Compound	Symmetry	Case	Functional	Remark	Result	measured
ordered In₀.₃₇₅Ga₀.₅Al₀.₁₂₅Se	P3m1, no. 156	mercury dopant on a gallium site (site 1 of 4), with 25% mercury	PBE+D3(BJ)	doubtful	net spin moment of the cell 0.156 μB; largest spin moment on one atom 0.096 μB	-
ordered Si₀.₅Ge₀.₅	Iba2, no. 45	-	MS2	doubtful: it includes the strain energy of another functional's geometry	energy of formation 0.19 eV per atom	-
Zr₂CN(110) surface	P4/mmm, no. 123	9.2 Å thick film	PET-MAD-S 1.6 (machine-learned potential)	-	surface energy 1.61 J/m²	-
PtCoGeSi(010) surface	Pmc2₁, no. 26	6.0 Å thick film	DFT (PBE)	-	density of states within about 0.2 eV of the Fermi level 0.543 states/eV per atom	-
antiferrodistortive TiSrO₃	-	-	GLLB-SC	-	calculated band gap 4.03 eV	band gap 3.26 eV (perovskite, single crystal, 3 K, optical absorption)
TiHf₂Se₆	C2/m, no. 12	-	r2SCAN+D3(BJ)	-	density of states within about 0.4 eV of the Fermi level 0.124 states/eV per atom	-
Pb2Si	Imm2	(010) surface, 13.9 Å film	DFT-LDA	doubtful: the cells may differ in a second way, such as a distortion that only some of them made, so their differences needn't come from the stated change	work function 3.90 eV	-
ordered Ga₀.₂₅Al₀.₇₅P₀.₇₅As₀.₂₅(112̄0) surface	R3m, no. 160	7.8 Å thick film	DFT-LDA	-	surface energy 0.98 J/m²	-
MnP	-	(100) film, about 10 Å thick, with Te for the outermost P	r2SCAN meta-GGA	-	net moment 1.18 μB per atom	-
Rb2FCl	Pma2	-	PBE+D3(BJ)	-	volume 31.7 Å³ per atom	-
GaCu₂BSe₄	I4̄, no. 82	-	PBE+D3(BJ)	-	mean electron mass 0.10 electron masses	-
HfSSe	P3m1	-	DFT-LDA	-	calculated band gap 0.39 eV	-
ordered Sc₀.₅In₀.₂₅Al₀.₂₅N(112̄0) surface	R3̄m, no. 166	4.7 Å thick film	DFT (PBEsol)	-	surface energy 2.57 J/m²	-
ullmannite-type PdSbS	P2₁3, no. 198	-	DFT (PBEsol)	-	density of states within about 0.4 eV of the Fermi level 0.386 states/eV per atom	-
3C-SiC	-	-	revPBE	-	volume 10.5 Å³ per atom	volume 10.35 Å³/atom (diffraction)
alpha-GeSe	Pnma	sheet, 2 layers	HSE06@PBE	-	calculated band gap 1.40 eV	GeSe (Pnma): band gap 1.26 eV (nanostructure, 4 layers, diffuse reflectance)